DFT results

When Fe5Si (space group P-3m1) (ε_biax = +1% in the (0001) plane, all other strains zero) is calculated with PET-OMat-S (machine-learned potential), the strain energy per atom is 2.890 meV per atom and the average in-plane stress (tensile positive) is 4.024 GPa.
When weberite-type Gd3NbO7 (space group C222_1) (applied [010]–[100] shear of +4.5%) is calculated with DFT (PBEsol), the avg. NN distance r_NN is 2.097 Å, the shortest Nb nearest-neighbour distance is 1.892 Å and the maximum distance from Nb to its first-shell neighbors is 2.085 Å.
When Hf2TaSe4Te2 (space group C2/m) (+1.5% shear strain between [010] and [001]) is calculated with HSE06+D3(BJ), the D(E) averaged from about 0.2 eV below to about 0.2 eV above E_F is 0.223 states/eV per atom.
When BaMg2P2 (space group I4/mmm) is calculated with r2SCAN meta-GGA, the volume per atom is 24.0 Å3/atom.
We ran r2SCAN+rVV10 on SnGeSeTe (space group R3m) (ε_[0001] = +2%, uniaxial) and found that its theoretical E_g (direct) is 0.473 eV.
When L11 PtCu (space group R-3m) is calculated with DFT (PBEsol), the compression modulus is 231 GPa.
When Hf3Zr3PtCu (space group R3) is calculated with r2SCAN meta-GGA, the heat of formation is -0.26 eV per atom.
We ran rVV10 on C8H9NOS (space group P-1) (3 GPa) and found that its volume per atom is 8.4 Å3/atom. In the lab, C8H9NOS (P-1) at ambient pressure shows a volume of 10.35 Å³/atom (223 K, diffraction).
We ran r2SCAN+D3(BJ)-ATM on C12H12Br4CuN2 (space group P-1) (remark: doubtful: a missing or small moment may come from starting with too little spin, or none) and found that its D(E) averaged from about 0.4 eV below to about 0.4 eV above E_F is 0.087 states/eV per atom.
When Ba6GaBiSb (space group P-6) is calculated with vdW-DF, the D(E) averaged from about 0.2 eV below to about 0.2 eV above E_F is 1.022 states/eV per atom.
We ran HSE06 hybrid DFT on Cs2AgSnBr5Cl (space group I4mm) and found that its compression modulus is 23 GPa.
We ran DFT (PBEsol) on Rb2AgRuF6 (space group Fm-3m) (fixed Rb2KRuF6 cell) and found that its total magnetic moment per atom is 0.10 μB per atom.
When C4H4Cl2HgN2O (space group P2_1/c) (1.5 GPa) is calculated with HSE06+D3, the cell parameter a is 10.09 Å, the cell parameter along the b axis is 4.164 Å, the cell length c is 16.64 Å, the theoretical density is 3.492 g cm⁻³, the avg. NN distance r_NN is 1.384 Å and the shortest C nearest-neighbour distance is 1.077 Å.
When NbSnS2Se2 (space group C2/m) (applied [010]–[001] shear of +3%) is calculated with HSE06+D3(BJ), the D(E) averaged from about 0.2 eV below to about 0.2 eV above E_F is 0.320 states/eV per atom, the strain energy per atom is 2.778 meV per atom and the τ_shear is 1.360 GPa.
We ran DFT-LDA on K2PbCd2Te4 (space group C2/m) (ε_[100] = +1%, uniaxial) and found that its theoretical E_g (direct) is 1.245 eV.
When mu-Nb6Fe7 (space group R-3m) is calculated with DFT (PBEsol), the volume per atom is 13.5 Å3/atom.
When TaNb3Au8 (space group Immm) is calculated with r2SCAN meta-GGA, the heat of formation is -0.14 eV per atom.
When C4O2S4 (space group P21/c) (at 1 GPa) is calculated with r2SCAN+D3(BJ)-ATM, the volume per atom is 15.7 Å3/atom. Experiment gives C4O2S4 (P21/c) at ambient pressure a volume of 17.27 Å³/atom (293 K, diffraction).
We ran DFT (PBEsol) on BaTi2O5 (space group Pnma) (ε_[010] = +1.6%, uniaxial) and found that its volume per atom is 13.6 Å3/atom. Experiment gives unstrained BaTi2O5 (C2) a volume of 12.70 Å³/atom (293 K, diffraction).
When ZrMo2O8 (space group P-3m1) (3 GPa) is calculated with HSE06 hybrid DFT, the theoretical E_g (direct) is 4.509 eV.
We ran SevenNet-0 (machine-learned potential) on KSrSiO3F (space group P-6m2) (remark: without LO-TO splitting) and found that its top zone-centre optical mode is 1080 1/cm.
We ran r2SCAN meta-GGA on Mo5W4Al (space group P4/mmm) and found that its theoretical density is 13.17 g cm⁻³, its avg. NN distance r_NN is 2.707 Å, its cell parameter a is 3.167 Å, its cell length c is 15.61 Å and its d_avg (Mo site to first-shell neighbours) is 2.888 Å.
When NiTaMo4 (space group Cmmm) is calculated with DFT (PBEsol), the heat of formation is 0.11 eV per atom.
We ran DFT-LDA on Mg2HfAu2Ga2 (space group R-3m) and found that its D(E) averaged from about 0.2 eV below to about 0.2 eV above E_F is 0.388 states/eV per atom.
When SrCa2Ni9 (space group R-3m) is calculated with DFT (PBEsol), the heat of formation is -0.09 eV per atom.
When Y2Nb2SiO9 (space group C2/m) is calculated with DFT (PBEsol), the d_avg (Y site to first-shell neighbours) is 2.465 Å.
We ran HISS on Cu6AlSn (space group P-6m2) (fixed Cu6InSn cell) and found that its theoretical band gap is 0.00 eV.
We ran PET-OMat-S+D3(BJ) (machine-learned potential) on Ba2BiTaO6 (space group C2/m) (ε_[010] = -3%, uniaxial) and found that its volume per atom is 15.7 Å3/atom.
We ran PBEsol+DMFT on B2 ScRh (space group Pm-3m) and found that its largest long-lived d-shell local moment in the paramagnetic state is 0.039 Bohr magnetons, its instantaneous d-shell moment (maximum over sites) is 1.174 Bohr magnetons and its quasiparticle mass enhancement 1/Z is 1.058.
We ran DFT (PBEsol) on Ni2CuSe6 (space group C2/m) (ε_[010] = +2%, uniaxial) and found that its theoretical band gap is 0.00 eV.
We ran r2SCAN meta-GGA on ordered MgS0.2Se0.8 (space group Immm) and found that its theoretical E_g (direct) is 2.473 eV.
When Pd4Ag5 (space group C2/m) is calculated with DFT-LDA, the D(E) averaged from about 0.2 eV below to about 0.2 eV above E_F is 0.354 states/eV per atom.